DFT results

With r²SCAN+D4, we obtain for BiSbIBr (C2/m) a V/N of 37 Å3/atom.

Calculations on Li5Tl2 (R-3m) with r²SCAN yield a V/N of 19 Å3/atom. Experimentally, it has a volume of 18.71 Å³/atom (diffraction).

With GGA-PBE, we obtain for LiHSe (R3m) a V/N of 20 Å3/atom.

Calculations on BiKCs2 (P63/mmc) with r²SCAN+rVV10 yield a V/N of 52 Å3/atom.

Calculations on Ba4HgCdAs4 (Cm) with r²SCAN yield a V/N of 33 Å3/atom.

With r²SCAN+rVV10, we obtain for CdMg2Cl6 (P-31m) a V/N of 23 Å3/atom.

Calculations on half-Heusler NiTiSb with r²SCAN yield a V/N of 17 Å3/atom. As measured, it has a volume of 16.87 Å³/atom (diffraction).

With r²SCAN+rVV10, we obtain for BaHgSe2 (Pnma) a V/N of 30 Å3/atom. Experimentally, BaHgSe2 (Pmc21) has a volume of 30.76 Å³/atom (153 K, diffraction).